compound  symmetry  case  method  remark  result  lab value
MgPb₃SeTe₃  #160  -  HLE17  -  hole mass (harmonic mean over directions) 0.688 m_e  -
AgAlSiTe₄  #82  -  DSH  -  theoretical band gap 1.98 eV  -
Ir2NiCuAl4  Cmmm  -  vdW-DF2  -  volume 14.0 Å³ per atom  -
Ag₂GaBS₄  #82  -  r2SCAN+D3(BJ)  -  energy of formation -0.54 eV per atom  -
barium calcium iridium nitride BaCaIr₂N₂  #115  -  PBEsol  -  elastic constant C33 119.8 GPa; elastic constant C44 33.31 GPa; Drude plasma energy (mean over directions) 5.239 eV; Drude plasma energy (in the basal plane) 6.321 eV; resistivity times mean free path, ρλ (mean over directions) 14.45 10⁻¹⁶ Ω m²; resistivity times mean free path, ρλ (in the basal plane) 10.18 10⁻¹⁶ Ω m²  -
GdPd2In  Immm  -  PBEsol  -  net moment 1.80 μB per atom  -
Pd-Cu-In compound Pd₂CuIn  #139  -  PBEsol  -  density of states within about 0.2 eV of the Fermi level 0.247 states/eV per atom; mean Fermi velocity 10.20 10⁵ m/s; shear modulus (Hill average) 53.27 GPa; Young's modulus (Hill average) 144.2 GPa; elastic constant C11 210.1 GPa; elastic constant C12 130.8 GPa  -
Sn₂PtWS₃Se₅  #6  -  rVV10  doubtful: the cell and its end members may not have kept one structure  energy of mixing from Sn2Pt2S3Se5 and Sn2W2S3Se5 in the Pm structure 37.38 meV/atom  -
lutetium lead iodide Lu₂PbI₂  #166  under biaxial strain of -0.75% in the (0001) plane  BEEF-vdW  -  energy relative to the unstrained cell 0.977 meV/atom; mean in-plane stress, positive in tension -0.449 GPa  -
SrAu4P2  R-3m  -  PET-MAD-S 1.6 (machine-learned potential)  -  energy of formation -0.31 eV per atom  -
Sr2Mg2HfScAu4  C222  on the lattice of Sr2Mg2HfScPt4  PBEsol  without LO-TO splitting  top optical phonon 307 cm⁻¹  -
lanthanum thallium oxide LaTlO₃  #194  -  AM05  without LO-TO splitting  top optical phonon 565 cm⁻¹  -
ZnGeAs₂  #115  -  PBEsol  -  theoretical band gap 0.00 eV  ZnGeAs2 (I-42d): band gap 1.15 eV
Ga₂Al₅As₂Sb₅  #160  -  PBEsol  without LO-TO splitting  top optical phonon 355 cm⁻¹  -
Zr2CS  R3m  -  PET-OMat-S (machine-learned potential)  -  lowest optical phonon at the zone centre (negative if imaginary) 184.1 cm⁻¹  -
CuAg₂C₃N₃SeS₂  #8  -  r2SCAN  -  volume 21.5 Å³ per atom  -
CuPt-ordered InAlP₂  -  P = 1 GPa  r2SCAN  -  change in volume -1.236 %  -
Al₃GaP₂Sb₂  #5  -  PET-OMAD-S+D3(BJ) (machine-learned potential)  -  volume 23.5 Å³ per atom  -
D022 TaNi₃  -  -  PBEsol  -  density of states within about 0.2 eV of the Fermi level 0.374 states/eV per atom; mean Fermi velocity 4.386 10⁵ m/s; Drude plasma energy (mean over directions) 4.301 eV; Drude plasma energy (in the basal plane) 4.506 eV; Drude plasma energy (along c) 3.859 eV; resistivity times mean free path, ρλ (mean over directions) 13.14 10⁻¹⁶ Ω m²  -
I4BrCl  C2  -  PET-OMat-S+D3(BJ) (machine-learned potential)  doubtful: it relaxed to a cell whose proportions differ from the given one's by over 8%  energy of formation -0.51 eV per atom  -
Li-Zr-Rh-Pb compound LiZrRhPb  #216  -  PBEsol  without LO-TO splitting  top optical phonon 370 cm⁻¹  -
cinnabar-type HgSe  P3221  -1.5% biaxial strain in the (11-20) plane  r2SCAN+D3(BJ)  -  strain normal to the (11-20) plane 1.112 %  -
SrPH  #160  -  PBEsol+D3  -  energy of formation -0.91 eV per atom  -
Bi₂O₂Se  #139  -  r2SCAN  -  volume 18.7 Å³ per atom  volume 18.49 Å³/atom (diffraction)